First-principles data

With PBE, we obtain for In3GaP2As2 [Cm] a lattice constant a of 13.96 Å, a lattice constant b of 4.204 Å, a lattice constant c of 7.323 Å, a density of 4.911 g/cm³, a mean distance to the nearest neighbour of 2.522 Å and a β of the conventional cell of 99.97 °.
With PBE, we obtain for In4GaPAs4 [I4mm] (-1.5% uniaxial strain along [100]) a volume of 22.4 Å³ per atom.
Calculations on Ge2HfSiN4O2 [P1] (+1% uniaxial strain along [010]) with PBE yield a theoretical smallest direct gap of 2.801 eV.
With HSE06+D3(BJ), we obtain for TiSiC2 [R3m] (-0.8% uniaxial strain along [0001]) a theoretical smallest direct gap of 2.250 eV.
With GFN1-xTB (tight binding), we obtain for ordered Ge0.875Si0.125 [C2/m] (-0.5% biaxial strain in the (001) plane) an energy relative to the unstrained cell of 0.505 meV/atom and a mean in-plane stress, positive in tension of -0.669 GPa.
With PBE, we obtain for a two-dimensional (2D) nanosheet of LaZrBr2 (+2.4% biaxial strain in its plane) a density of states within about 0.2 eV of the Fermi level of 1.202 states/eV per atom, an energy relative to the unstrained cell of 7.426 meV/atom and a mean in-plane stress, positive in tension of 1.557 N/m.
Calculations on Ag3CuCl2Br2 [R-3m] with GFN1-xTB (tight binding) yield a mean electron mass of 0.55 electron masses.
Calculations on ordered Mg0.5Zn0.5O [P4/mmm] with PBE yield a volume of 9.9 Å³ per atom.
Calculations on a sheet of GeTe with rSCAN yield an ionization potential of 4.38 eV.
Calculations on In3PSb2 [P3m1] with PBEsol yield an energy of formation of -0.07 eV per atom.
Calculations on B2 CoTi with PBE yield an elastic Debye temperature of 452.4 K. In the lab, it shows a Debye temperature of 400 K (from elastic constants, quoted from Siethoff).
With r2SCAN, we obtain for Cd5S2SeTe2 [R3m] (-2.25% uniaxial strain along [0001]) an energy relative to the unstrained cell of 2.770 meV/atom and a uniaxial stress, positive in tension of -1.302 GPa.